Simulation summary

Cr4FeMgO8 in #44, -0.75% uniaxial strain along [100]
functional: r2SCAN meta-GGA
largest local spin magnetic moment μ_spin: 3.564 μ_B

RbCs2I3 in #139
functional: PBE+D3(BJ)
calculated direct gap E_g,dir: 3.932 eV

MgS in F-43m
functional: DFT (PBEsol)
remark: without LO-TO splitting
highest Γ-point phonon frequency: 333 1/cm
experiment: MgS (Fm-3m): highest zone-centre phonon = 240 cm⁻¹ (infrared spectroscopy)

Ba2SrHf3O9 in P4/mmm
functional: HSE06 hybrid DFT
calculated band gap: 5.16 eV